Simulation summary

| Compound | Space group | System | Functional | Remark | Result | measured |
|---|---|---|---|---|---|---|
| Ru2PtNiAl4 | R-3m | (11-20) surface, 4.2 Å film | HSE | doubtful: it includes the strain energy of another functional's geometry | surface formation energy 2.2 J m⁻² | - |
| ordered Sn0.2Ge0.8S0.6Te0.4 | I4mm, No. 107 | - | r²SCAN | - | volume per atom 25 A^3/atom | - |
| NbW (110) surface | Amm2, No. 38 | 8.3 Å thick film | HSE12s | - | theoretical electronic band gap 0.0 eV | - |
| UBC | Cmcm | (100) surface, 3.6 Å film | r2SCAN+SOC | - | electronic density of states near the Fermi level (within about 0.2 eV) 1.916 states/eV per atom | - |
| Ta3NbCo12 | P-6m2 | neutral Ta-on-Co antisite (next to 8 Co, 1 Nb and 3 Ta), 48-atom cell | r²SCAN | - | average outward displacement of the defect's nearest neighbors 0.072 Å; largest displacement of a host atom 0.167 Å | - |
| CaNi4Si2 (101) surface | I4/mcm, No. 140 | 7.6 Å thick film | r²SCAN | - | surface formation energy 1.7 J m⁻² | - |
| Mg3Zn4S2Se5 | R3m, No. 160 | neutral S self-interstitial, 42-atom simulation cell, with respect to the elemental phases | LDA | doubtful: it includes the strain energy of another functional's geometry | E_form 1.0 eV | - |
| SrCaHgP2 | Cmc21, No. 36 | - | MACE-MPA-0 (machine-learned potential) | - | bulk modulus B 50 GPa | - |
| Al7P2AsSb4 | R3m, No. 160 | - | HSE | - | theoretical widest band gap in the vicinity of the Fermi level 1.083 eV; theoretical energy separation between the highest filled and lowest empty states 1.083 eV | - |
| In16PoS15Se8 | Cm, No. 8 | - | DD-r2SCANH | - | theoretical widest band gap in the vicinity of the Fermi level 3.031 eV; theoretical energy separation between the highest filled and lowest empty states 3.031 eV | - |
| LaNiGe3 | I4mm, No. 107 | Sb replacing Ge (5-fold site), site fraction 1/15 | MACE-MPA-0 (machine-learned potential) | - | ΔE_sub 0.3 eV | - |
| Cu8Au | Immm | - | r²SCAN | - | theoretical electronic band gap 0.0 eV | - |
| copper monoxide | P42/mmc, No. 131 | - | HSE | - | C33 374.2 GPa; C44 7.01 GPa; ν_VRH 0.442; speed of sound (longitudinal, polycrystalline) 5.491 km/s; polycrystalline transverse sound velocity 1.770 km/s; elastic Debye temperature θ_D 270.7 K | CuO (C2/c): Poisson's ratio = 0.31 (polycrystal, measured elastic data extrapolated to full density), Debye temperature = 390 K (calorimetric, low-temperature heat capacity) |
| Fe5Zn (010) surface | Cmmm, No. 65 | 17.8 Å thick film | MS-PBEl | doubtful: it includes the strain energy of another functional's geometry | surface formation energy 2.7 J m⁻² | - |
| SrCrMn2F8 | Cmmm, No. 65 | - | HSE | not the ground state | largest atomic spin magnetic moment 4.463 Bohr magnetons | - |
| Cs2In2As2O (010) surface | C2/m, No. 12 | 10.8 Å thick film | GGA-PBEsol | - | valence band maximum below the vacuum level 3.9 eV | - |
| ScMnRuSi2 | I-4m2, No. 119 | - | GGA-PBEsol | - | theoretical electronic band gap 0.0 eV | - |
| ZrTaCSn (11-20) surface | P-3m1, No. 164 | 8.2 Å thick film | HSE12s | - | electron work function 3.7 eV | - |
| Zr8Cu2FeNi | P422 | - | HSE | - | electronic density of states near the Fermi level (within about 0.4 eV) 0.838 states/eV per atom; ΔH_mix relative to Zr4CuNi (I422) and Zr4CuFe (I422) 2.838 meV atom⁻¹ | - |
| černýite (copper cadmium tin sulphide) | - | - | r²SCAN | - | theoretical widest band gap in the vicinity of the Fermi level 0.469 eV; theoretical energy separation between the highest filled and lowest empty states 0.278 eV | band gap = 1.24 eV (stannite, 300 K, direct, average or recommended value) |
| Cu6NbWTe8 | P-4m2 | - | GGA-PBEsol | - | electronic density of states near the Fermi level (within about 0.4 eV) 0.555 states/eV per atom | - |
| Ag2HgSnS2Te2 | C2, No. 5 | Tl replacing Hg, site fraction 1/4 | AM05 | doubtful: it includes the strain energy of another functional's geometry | ΔE_sub 0.2 eV | - |
| Pd8ZnIn2 | C2/m | (110) surface, 11.7 Å film | GGA-PBEsol | - | surface formation energy 1.7 J m⁻² | - |
| YAgS2 | P3m1 | (11-20) surface, 10.0 Å film | LDA | - | electron affinity χ 3.3 eV | - |
| Rb2NaRuF6 | Fm-3m, No. 225 | neutral F vacancy, 30-atom simulation cell, with respect to the elemental phases | GGA-PBEsol | - | E_form 4.8 eV | - |
| Sc4PN3 | Pm-3m, No. 221 | - | PET-OMat-S (machine-learned potential) | - | Hill shear modulus 100.7 GPa; Young's modulus (Voigt–Reuss–Hill average) 237.9 GPa; Γ-point frequency of the computational cell's topmost phonon branch 518.5 1/cm; ν_VRH 0.182; speed of sound (longitudinal, polycrystalline) 8.149 km/s; polycrystalline transverse sound velocity 5.082 km/s | - |
| SnMoSe4 | - | atomically thin sheet | HSE | - | electron work function 5.6 eV | - |
| Mo2VReTe8 | Imm2, No. 44 | - | HSE | - | theoretical widest band gap in the vicinity of the Fermi level 0.901 eV; theoretical energy separation between the highest filled and lowest empty states 0.901 eV | - |
| Hf3AlN | Cmcm, No. 63 | - | PET-OMAD-S (machine-learned potential) | - | Hill shear modulus 82.28 GPa; Young's modulus (Voigt–Reuss–Hill average) 206.4 GPa; ν_VRH 0.254; speed of sound (longitudinal, polycrystalline) 4.620 km/s; polycrystalline transverse sound velocity 2.652 km/s; elastic Debye temperature θ_D 345.4 K | Hf3AlN (phase not stated): shear modulus = 100 GPa (ceramic), Young's modulus = 246 GPa (ceramic) |
| MgPd6Ag5 | Cmmm | (010) surface, 18.0 Å film | GGA-PBEsol | - | electron work function 4.9 eV | - |
| Y4Al4O11 | Pm | neutral Al vacancy (5-fold site), 38-atom cell, from the pure elements | PET-OMat-S (machine-learned potential) | - | E_form 1.6 eV | - |
| Ge7S2Se3Te2 | Cm, No. 8 | Bi replacing Te (site 2 of 2), site fraction 1/6 | HSE | - | ΔE_sub 1.0 eV | - |